Calculated properties

Formula	Symmetry	System	Functional	Remark	Result	measured
orthorhombic TiCo₃Ni₂	Amm2	using the FeCo₃Ni₂ cell parameters	PBEsol	-	density of states within about 0.2 eV of the Fermi level 1.163 states/eV per atom; spin polarisation near the Fermi level -33.53 %; largest spin moment on one atom 1.237 μB	-
orthorhombic CoNiInSb	Pmma	under biaxial strain of -1.5% in the (100) plane	HSE06	doubtful: the cells may be in different spin or electronic states, so their differences needn't come from the stated change	density of states within about 0.2 eV of the Fermi level 0.317 states/eV per atom; spin polarisation near the Fermi level 1.38 %; largest spin moment on one atom 1.553 μB	-
α2-Ti₃Al	-	under biaxial strain of +1.2% in the (101̄0) plane	HISS	-	volume 17 Å³/atom	unstrained Ti3Al (P63/mmc): volume 16.72 Å³/atom (300 K, diffraction)
tetragonal CoFeAl	I4mm	-	LDA (VWN)	-	density of states within about 0.2 eV of the Fermi level 0.685 states/eV per atom; mean Fermi velocity 2.913 10⁵ m/s; spin polarisation near the Fermi level -30.40 %; largest spin moment on one atom 1.926 μB	-
trigonal LaHfSbO₆	P312	-	LAK	-	theoretical band gap 4.2 eV	-
tetragonal TaNbZn₄Tl₂	P4/mmm	under biaxial strain of -0.5% in the (110) plane	r2SCAN	-	volume 17 Å³/atom	-
monoclinic BaScAgSe₃	P2₁/m	under biaxial strain of +0.8% in the (001) plane	r2SCAN	-	longest distance from Ba to its first shell of neighbours 3.421 Å; strain normal to the (001) plane -0.628 %	-
monoclinic InB₃NP₃	Pm	at 6 gigapascals	PBEsol	-	volume 12 Å³/atom	-
Nb2InSn3	Fdd2	-	HISS+SOC	-	density of states within about 0.4 eV of the Fermi level 0.350 states/eV per atom	-
monoclinic In₂AlP₃	C2/m	under biaxial strain of +1.5% in the (001) plane	PBEsol	-	volume 19 Å³/atom	-
cubic LiTiCoSn	F4̄3m	using the LiTiRhSn cell parameters	DD-r2SCANH	-	theoretical band gap 1.2 eV	-
tetragonal Mn₈Ge	I4/mmm	-	MS-PBEl	-	density of states within about 0.2 eV of the Fermi level 1.033 states/eV per atom	-